Computed values

* cubic SrTiO3 in Pm-3m, uniaxial [001] strain of +0.5%: rigid-ion Morse (force field) volume 12.1 Å³/atom; vs experimental value: unstrained SrTiO3 (Pm-3m): volume = 11.85 Å³/atom (diffraction)
* Al3PAs2 in Imm2, uniaxial [100] strain of +1%: DFT (PBE) static dielectric constant 11.2
* TaMoS4 in P-6m2, (0001)-plane biaxial strain: +2.4%, cell clamped out of plane: vdW-DF-cx density of states within about 0.2 eV of the Fermi level 0.405 states/eV per atom
* Sr2ZrSnO6 in P4/m, -0.5% (110) biaxial strain: DFT (PBEsol) hole mass (harmonic mean over directions) 1.125 m_e, energy relative to the unstrained cell 0.877 meV/atom, mean in-plane stress, positive in tension -1.815 GPa